Calculated properties

- Al6P5Sb (space group P3m1), S substituting for P (site 5 of 5), 1 in 15: DFT-r2SCAN substitution energy 0.53 eV
- Y2CoIn8 (space group Cmmm), Lu substituting for Y, 1 in 6: PET-OMat-S (machine-learned potential) substitution energy 0.41 eV
- CoPd, (0001) slab, around 8 Å thick, {111} surface in the parent cubic setting, substitutional Pt on the outermost Pd sites: rMS-RPBEl magnetic moment 1.11 μB/atom
- alpha-PbO2-type GeO$_2$ (space group Pbcn, orthorhombic): DFT-HSE06 bulk modulus 267 GPa [observed: bulk modulus = 256 GPa (powder, diamond-anvil X-ray diffraction)]
- rhombohedral HfO$_6$PbSc$_2$ (space group R3, rhombohedral), Cd$_\text{Sc}$ (site 2 of 2), site fraction 1/8: TM (remark: doubtful: it includes the strain energy of another functional's geometry) substitution energy 7.29 eV
- monoclinic Cl$_6$IRb (space group C2/m, monoclinic), Br$_\text{Cl}$ (site 1 of 2), site fraction 1/24: DFT-HSE06 (remark: doubtful: it includes the strain energy of another functional's geometry) substitution energy 0.21 eV
- Ba2V2O5 (space group P4/mmm): PBEsol+DMFT largest lasting moment of a d shell in the paramagnet 1.292 μB, largest instantaneous moment of a d shell 1.967 μB
- trigonal Al$_2$GaN$_3$ (space group P31m, trigonal): Hartree-Fock calculated widest gap near the Fermi level 12.58 eV, calculated gap between filled and empty levels 12.58 eV [observed: Al2GaN3 (alloy, P63mc): band gap = 4.87 eV (film, optical transmittance and reflectance)]
- SnSSe (space group F-43m): DFT-HSE06 calculated smallest direct gap 1.560 eV
- tetragonal MgO$_4$S(100) (space group I$\bar{4}$, tetragonal), d$_{slab}$ = 13.1 Å: DFT-HSE06 mean distance to the nearest neighbour 1.535 Å, distance between the film's outermost nuclei 11.97 Å, shortest distance between two atoms 1.410 Å
- tetragonal FeNiPt (space group P4mm, tetragonal), Fe$_\text{Pt}^{0}$ (next to 5 Ni and 8 Pt), 24-atom supercell, referenced to the pure elements: DFT-r2SCAN formation energy -0.31 eV
- MnCoPtZn (space group F-43m), Ga substituting for Co, 1 in 8: DFT-PBEsol substitution energy -0.19 eV
- orthorhombic Ca$_3$OSi (space group Imma, orthorhombic), S$_\text{O}$, site fraction 1/6: DFT-HSE06 (remark: doubtful: it includes the strain energy of another functional's geometry) substitution energy 3.28 eV
- Co$_3$Fe$_2$, (0001) slab, around 8 Å thick, {111} surface in the parent cubic setting, substitutional Mn on the outermost Co sites: DFT-PBEsol mean distance to the nearest neighbour 2.345 Å, height between the outermost atoms 7.402 Å, distance from a replaced site to the nearest atom of the rest of the film 2.510 Å
- Sc2SeS (space group P63/mmc): DFT (LDA) (remark: doubtful: it includes the strain energy of another functional's geometry) formation energy -1.99 eV/atom
- beta-Si3N4 (space group P63/m), Cr substituting for Si, 1 in 12: DD-r2SCANH (remark: doubtful) calculated widest gap near the Fermi level 3.527 eV [observed: undoped Si3N4 (amorphous): band gap = 5.0 eV (approximate value)]
- rhombohedral AlGa$_4$P$_5$(11$\bar{2}$0) (space group R3m, rhombohedral), d$_{slab}$ = 3.8 Å: HSEsol ionization potential 6.19 eV
- chalcopyrite CdSiAs2 (space group I-42d), Fe substituting for Cd, 1 in 8: DFT-HSE06 calculated widest gap near the Fermi level 1.389 eV, calculated gap between filled and empty levels 1.389 eV, net spin moment of the cell 4 μB, largest spin moment on one atom 3.491 μB [observed: undoped CdSiAs2 (I-42d): band gap = 1.55 eV]
- tetragonal AgAuHf (space group P4/mmm, tetragonal): DFT-PBEsol volume 17.9 Å³/atom
- cubic InMg$_7$ (space group Fm$\bar{3}$m, cubic), Pb$_\text{In}$, site fraction 1/8: DFT-HSE06 density of states within about 0.4 eV of the Fermi level 0.364 states/eV per atom
- hexagonal In$_3$RhSc$_3$Sn$_2$(10$\bar{1}$0) (space group P$\bar{6}$2m, hexagonal), d$_{slab}$ = 12.7 Å: DFT-PBEsol surface energy 0.91 J/m2
- CaF2-type CoSi$_2$, Ga$_\text{Co}$, site fraction 1/8: DFT-PBEsol density of states within about 0.4 eV of the Fermi level 0.241 states/eV per atom
- orthorhombic Hf$_2$Zn$_3$ (space group Cmcm, orthorhombic): DFT-PBEsol density of states within about 0.2 eV of the Fermi level 0.801 states/eV per atom, shear modulus (Hill average) 68.56 GPa, Young's modulus (Hill average) 173.0 GPa, Poisson's ratio (Hill average) 0.262, longitudinal speed of sound in a polycrystal 4.414 km/s, transverse speed of sound in a polycrystal 2.507 km/s
- Al6NP3As2 (space group Pm): GFN1-xTB (tight binding) bulk modulus 70 GPa